Calculated properties

At the HSE06 hybrid DFT level, Bi₃ClO₄ [C2/c] shows a calculated VBM–CBM gap of 3.7 eV. As measured, it has an optical gap of 2.79 eV (at an unstated temperature, on a powder).

At the HSE06+D3 level, BaFeSi4O10 [P4/ncc] (remark: D3 may have made this false) shows a calculated VBM–CBM gap of 4.4 eV.

According to HSE06 hybrid DFT, tetragonal BiOBr [P4/nmm] has a calculated VBM–CBM gap of 3.3 eV. Experiment gives it a band gap of 2.8 eV.

According to r²SCANh, sillenite Bi₁₂GeO₂₀ has a calculated VBM–CBM gap of 3.6 eV. Experiment gives it a band gap of 3.2 eV.

According to vdW-DF-cx, B₁₀Ba₂O₁₇ [P-1] has a calculated VBM–CBM gap of 5.8 eV.

According to PBE0, AsCuPbS₃ [Pmn2₁] has a calculated VBM–CBM gap of 2.5 eV. Experiment gives AsCuPbS3 (Pmn21) a band gap of 1.33 eV (295 K).

According to DD-r²SCANH with spin-orbit coupling, SrHfO3 [Pnma] (on the r2SCAN structure) has a calculated VBM–CBM gap of 6.8 eV. In experiments on SrHfO3 (Pnma), the band gap is 6.1 eV (film, spectroscopic ellipsometry).

According to HISS, wurtzite-stannite copper cadmium germanium sulfide [Pmn2₁] (at the r2SCAN geometry) has a calculated VBM–CBM gap of 2.2 eV. Experiment gives it a band gap of 2.04 eV (powder, external quantum efficiency edge).

At the HISS level, InNd₄S₉Sb [P4₃2₁2] (at the r2SCAN geometry) (remark: 4f levels left out) shows a calculated VBM–CBM gap of 3.5 eV. When InNd4S9Sb (tetragonal) is measured, the band gap is 2.12 eV.

At the LC-ωPBE level, Ga4SnSe7 [Pc] (on the r2SCAN+rVV10 structure) shows a calculated VBM–CBM gap of 7.1 eV. Measurements on it find a band gap of 2.55 eV (monoclinic, single crystal).

According to r²SCANh, spinel zinc chromite (DFT+U geometry obtained with the r2SCAN functional) has a calculated VBM–CBM gap of 4.0 eV.

At the revPBE level, B₆Ba₂H₄O₁₃ [P2₁] shows a calculated VBM–CBM gap of 5.3 eV.